alpha-GeSe, biaxially strained by -3% in the (001) plane / HSE06 / theoretical Eg: 1.11 eV; vs experimental value: unstrained GeSe (Pnma): band gap 1.2 eV (optical)
Si2CN4 (space group Aea2), +0.5% uniaxial strain along [010] / GFN1-xTB (tight binding) / effective mass of electrons: 1.59 m_0